GdFe3(BO3)4 (P3121): calculated and measured properties

Néel temperature: calculated: r2SCAN+U 41 K | lab: 37 K (for Fe, of the Fe moments, by specific heat and spectroscopy, on a single crystal)
Volume: calculated: r2SCAN+U 10.03 Å³/atom | lab: 9.90 Å³/atom (90 K, diffraction)